First-principles data

We ran r²SCAN+D3(BJ)-ATM on Hf$_4$AuSiC$_2$ (Amm2) and found that its mean density of states in a window of roughly ±0.4 eV centred on E$_F$ is 0.423 states/eV per atom.
When TaNb$_2$W$_5$ (Cmcm) is calculated with SOGGA, the mean density of states in a window of roughly ±0.4 eV centred on E$_F$ is 0.536 states/eV per atom.
We ran PBEsol on Nb$_5$Mo$_4$Al (P4/mmm) and found that its mean density of states in a window of roughly ±0.4 eV centred on E$_F$ is 0.677 states/eV per atom.
We ran PBEsol on Cd substituting for Zn in MgYAu2Zn2 (P-3m1) (1 in 12) and found that its mean density of states in a window of roughly ±0.4 eV centred on E$_F$ is 0.448 states/eV per atom.
When an arsenic substitutional on selenium in ordered PdSe$_{0.5}$S$_{1.5}$ (P2$_1$) (1 in 4) is calculated with LDA, the mean density of states in a window of roughly ±0.4 eV centred on E$_F$ is 0.250 states/eV per atom.
When a neutral aluminum vacancy defect in Ni$_3$Cu$_2$Al (P$\bar{3}$) (36-atom cell) is calculated with r²SCAN+rVV10, the mean density of states in a window of roughly ±0.4 eV centred on E$_F$ is 0.750 states/eV per atom, the near-E$_F$ spin polarization is -41.47 %, the net spin magnetic moment per cell is 5.24 μ_B and the maximum local spin moment is 0.439 μ_B.
We ran SOGGA on a neutral Ir-on-Ti antisite in Ti2IrAl3 (P63/mmc) (36-atom cell) and found that its mean density of states in a window of roughly ±0.4 eV centred on E$_F$ is 0.828 states/eV per atom, its net spin magnetic moment per cell is 0.006 μ_B and its maximum local spin moment is 0.001 μ_B.
We ran optPBE-vdW on Mg$_2$YAu (F$\bar{4}$3m) and found that its mean density of states in a window of roughly ±0.4 eV centred on E$_F$ is 0.545 states/eV per atom.
We ran SOGGA on Cu$_4$BiP$_{10}$ (R3m) and found that its mean density of states in a window of roughly ±0.4 eV centred on E$_F$ is 0.159 states/eV per atom.
We ran r²SCAN+D3(BJ)+SOC on a gold substitutional on silver in Ba$_4$Rh$_2$Ag (I$\bar{4}$2d) (1 in 4) and found that its mean density of states in a window of roughly ±0.4 eV centred on E$_F$ is 0.486 states/eV per atom.
When Lu3HfN4 (Cmmm) is calculated with r²SCAN, the mean density of states in a window of roughly ±0.4 eV centred on E$_F$ is 0.141 states/eV per atom.
We ran vdW-DF-C09 on TaAs (Cmcm) and found that its mean density of states in a window of roughly ±0.4 eV centred on E$_F$ is 0.480 states/eV per atom.
When a tin substitutional on tantalum (site 1 of 2) in TiTaC (R3m) (1 in 8) is calculated with AM05, the mean density of states in a window of roughly ±0.4 eV centred on E$_F$ is 0.650 states/eV per atom.
When a lead substitutional on copper in Pt$_7$Cu (Fm$\bar{3}$m) (1 in 4) is calculated with optB86b-vdW, the mean density of states in a window of roughly ±0.4 eV centred on E$_F$ is 1.131 states/eV per atom.
When Pd$_9$GaSn$_2$ (I4mm) is calculated with HSE06, the mean density of states in a window of roughly ±0.4 eV centred on E$_F$ is 0.283 states/eV per atom.
We ran r²SCAN on a neutral Ca vacancy (next to 4 Ca and 12 Ni) in Ca3LaNi8 (R3m) (36-atom cell) and found that its mean density of states in a window of roughly ±0.4 eV centred on E$_F$ is 0.778 states/eV per atom.
When Ba$_3$CaRu$_2$O$_8$Cl (P1) (far pair) is calculated with OFR2, the mean density of states in a window of roughly ±0.4 eV centred on E$_F$ is 0.581 states/eV per atom.
When a neutral titanium vacancy defect in TiFe$_2$Ir (F$\bar{4}$3m) (32-atom cell) is calculated with EV93, the mean density of states in a window of roughly ±0.4 eV centred on E$_F$ is 0.579 states/eV per atom, the near-E$_F$ spin polarization is -24.81 %, the net spin magnetic moment per cell is 40.25 μ_B and the maximum local spin moment is 2.871 μ_B.
When P substituting for C in Nb3Mo3CN5 (P3m1) (1 in 4) is calculated with HSE06, the mean density of states in a window of roughly ±0.4 eV centred on E$_F$ is 0.320 states/eV per atom.
When a vanadium substitutional on titanium (5-fold site) in Ti$_5$P$_3$ (P6$_3$/mcm) (1 in 20) is calculated with r²SCAN, the mean density of states in a window of roughly ±0.4 eV centred on E$_F$ is 0.784 states/eV per atom.
We ran HSE06 on a neutral gold vacancy defect in ScNi$_2$Au (P4/mmm) (32-atom cell) (remark: doubtful) and found that its mean density of states in a window of roughly ±0.4 eV centred on E$_F$ is 0.095 states/eV per atom.
When a silicon substitutional on carbon in Sc$_8$C$_2$N$_3$ (C2/m) (1 in 4) is calculated with r²SCAN (remark: doubtful: the average over energy may be far from the value at the Fermi level itself, and can even change the other way), the mean density of states in a window of roughly ±0.4 eV centred on E$_F$ is 0.481 states/eV per atom.
We ran optB88-vdW on a neutral aluminum vacancy defect (site 2 of 3) in MoRu$_4$Al$_3$ (P4/mmm) (32-atom cell) and found that its mean density of states in a window of roughly ±0.4 eV centred on E$_F$ is 0.575 states/eV per atom.
When ordered InP$_{0.6}$As$_{0.4}$ (C2/m) is calculated with r²SCAN-L, the mean density of states in a window of roughly ±0.4 eV centred on E$_F$ is 0.476 states/eV per atom.
We ran vdW-DF2 on a manganese substitutional on cobalt (site 1 of 2) in barium cobaltite (BaCoO$_3$) (R$\bar{3}$m) (1 in 6) and found that its mean density of states in a window of roughly ±0.4 eV centred on E$_F$ is 0.522 states/eV per atom, its near-E$_F$ spin polarization is -58.33 %, its net spin magnetic moment per cell is 7.993 μ_B and its maximum local spin moment is 2.442 μ_B.
We ran LDA on a neutral Ag-on-Y antisite in YScAgCu (P4mm) (32-atom cell) and found that its mean density of states in a window of roughly ±0.4 eV centred on E$_F$ is 0.817 states/eV per atom.
When ordered ScTe$_{0.5}$Se$_{0.5}$ (P6$_3$/mmc) is calculated with PBEsol, the mean density of states in a window of roughly ±0.4 eV centred on E$_F$ is 0.435 states/eV per atom.
We ran PBEsol on rhombohedral perovskite LaCuO$_3$ and found that its mean density of states in a window of roughly ±0.4 eV centred on E$_F$ is 0.263 states/eV per atom.
When a zirconium substitutional on titanium in Ti$_2$WNi (Fm$\bar{3}$m) (1 in 16) is calculated with r²SCAN+SOC, the mean density of states in a window of roughly ±0.4 eV centred on E$_F$ is 0.644 states/eV per atom.
When Ag4Co3IrTe8 (R-3m) is calculated with PBEsol, the mean density of states in a window of roughly ±0.4 eV centred on E$_F$ is 0.420 states/eV per atom, the G$_{VRH}$ is 13.69 GPa, the VRH Young's modulus is 38.39 GPa, the elastic constant C$_{11}$ is 76.09 GPa, the elastic constant C$_{12}$ is 42.66 GPa and the elastic constant C$_{13}$ is 53.54 GPa.
We ran HSE12 on Zr$_4$NbCN$_4$ (R$\bar{3}$m) and found that its mean density of states in a window of roughly ±0.4 eV centred on E$_F$ is 0.254 states/eV per atom.
When L12 MnNi$_3$ is calculated with HSE06, the mean density of states in a window of roughly ±0.4 eV centred on E$_F$ is 0.373 states/eV per atom, the near-E$_F$ spin polarization is -41.10 % and the maximum local spin moment is 3.954 μ_B. Experiment gives it an ordered moment of 3.5 μB (for Mn, roughly).